Calculated properties

GGA-PBEsol predicts that In8AlGa3P12 in P1, #1 has an average volume per atom of 23.5 Å^3/atom.

WC gives hcp Pb an average volume per atom of 30.6 Å^3/atom. In experiments on it, the volume is 29.31 Å³/atom (diffraction).

r2SCAN+D3(BJ)-ATM gives Y2TaNbO8 in P1, #1 an average volume per atom of 11.8 Å^3/atom.

GGA-PBEsol predicts that ZrPbGeSiO8 in I-4, #82 has an average volume per atom of 10.6 Å^3/atom.

SevenNet-0+D3(BJ) (machine-learned potential) predicts that ordered GaSe0.25S0.75 in Cm, #8 has an average volume per atom of 22.4 Å^3/atom.

r²SCAN gives In4P3Sb in P-43m an average volume per atom of 27.9 Å^3/atom.

GFN1-xTB (tight binding) predicts that ordered Sn0.25Si0.25Ge0.5 in P-4m2, #115 has an average volume per atom of 25.2 Å^3/atom.

rev-vdW-DF2 predicts that orthorhombic PdS2 has an average volume per atom of 19.1 Å^3/atom. When it is measured, the volume is 18.99 Å³/atom (diffraction).

GGA-PBE gives delta-HfN an average volume per atom of 11.8 Å^3/atom. Measurements on it find a volume of 11.53 Å³/atom (diffraction).

DFT-LDA predicts that BiSbSTe2 in R3m, #160 has an average volume per atom of 29.0 Å^3/atom.

revPBE gives eta-AuSn4 in Ccce an average volume per atom of 27.3 Å^3/atom. When AuSn4 (Aea2) is measured, the volume is 24.84 Å³/atom (diffraction).

PET-MAD-S 1.6 (machine-learned potential) predicts that TiMo in P21/m, #11 has an average volume per atom of 16.1 Å^3/atom.

GGA-PBEsol predicts that LaYTa2O8 in P2 has an average volume per atom of 12.8 Å^3/atom.

GGA-PBEsol gives CdAs2O6 in P-31m, #162 an average volume per atom of 11.2 Å^3/atom. Measurements on CdAs2O6 (P-31m) find a volume of 10.91 Å³/atom (293 K, diffraction).

GGA-PBEsol gives GeTe in P63/mmc, #194 an average volume per atom of 26.0 Å^3/atom. As measured, GeTe (Fm-3m) has a volume of 27.16 Å³/atom (diffraction).

GGA-PBE gives In3Sb2As in P3m1 an average volume per atom of 34.2 Å^3/atom.